Compound, Space group, experiment, Method, Remark, Result
Ti4Ta2Ge5, Ibam, -, "PBEsol+DMFT at 600 K with a fixed double counting, paramagnetic", -, paramagnetic DMFT band gap 0.0 eV; ratio of the DMFT effective mass to the band mass 1.17; γ per formula unit (DMFT) 18.3 mJ/(mol K²); largest instantaneous local magnetic moment along one axis from DMFT 1.64 μ_B; largest long-lived local moment along one axis in paramagnetic DMFT 0.18 μ_B
Al2VO5, Cmcm, -, HSE06, the magnetic order is undecided, magnetic moment per atom 0.12 μB per atom
Ca2Pt2Ge, "Fdd2, #43", -, r2SCAN, -, E_form -1.02 eV/atom
SrBiMn2O6, "I4mm, #107", -, "PBEsol+DMFT at 600 K, paramagnetic", -, DMFT instantaneous local magnetic moment 3.578 μ_B; local magnetic moment at long times in dynamical mean-field theory 3.40 μ_B; paramagnetic DMFT band gap 0.0 eV
Al4TiO8, C2/m, -, derived from r2SCAN and from AFQMC on cohesion (with the RPA's size correction), -, cohesive energy density from auxiliary-field quantum Monte Carlo 0.634 eV/Å³
defect chalcopyrite zinc gallium telluride, -, "band gap = 1.35 eV (defect chalcopyrite, 298 K, structure assignment uncertain)", HSE06, -, computed lowest direct bandgap 1.94 eV
PbAc2I2, R-3m, -, r2SCAN+rVV10, -, cell volume per atom 44.5 Å³ per atom
ScNi5, "F-43m, #216", -, r2SCAN, -, magnetic moment per atom 0.38 μB per atom
Th2Al2C3, "Pnnm, #58", -, r2SCAN, -, E_form -0.46 eV/atom
sulvanite Cu3VS4, "P-43m, #215", -, r2SCAN+rVV10, -, magnetic moment per atom 0.00 μB per atom
tetragonal sodium tetrathiophosphate, -, "volume = 21.44 Å³/atom (300 K, diffraction)", r2SCAN+rVV10, -, cell volume per atom 20.8 Å³ per atom
AgCuZnSnTe4, "I-4, #82", -, r2SCAN, -, mass density 5.89 g/cm^3; signed distance to the hull of all other phases (positive above) 11 meV/atom; N(E_F) 0.03 per eV per atom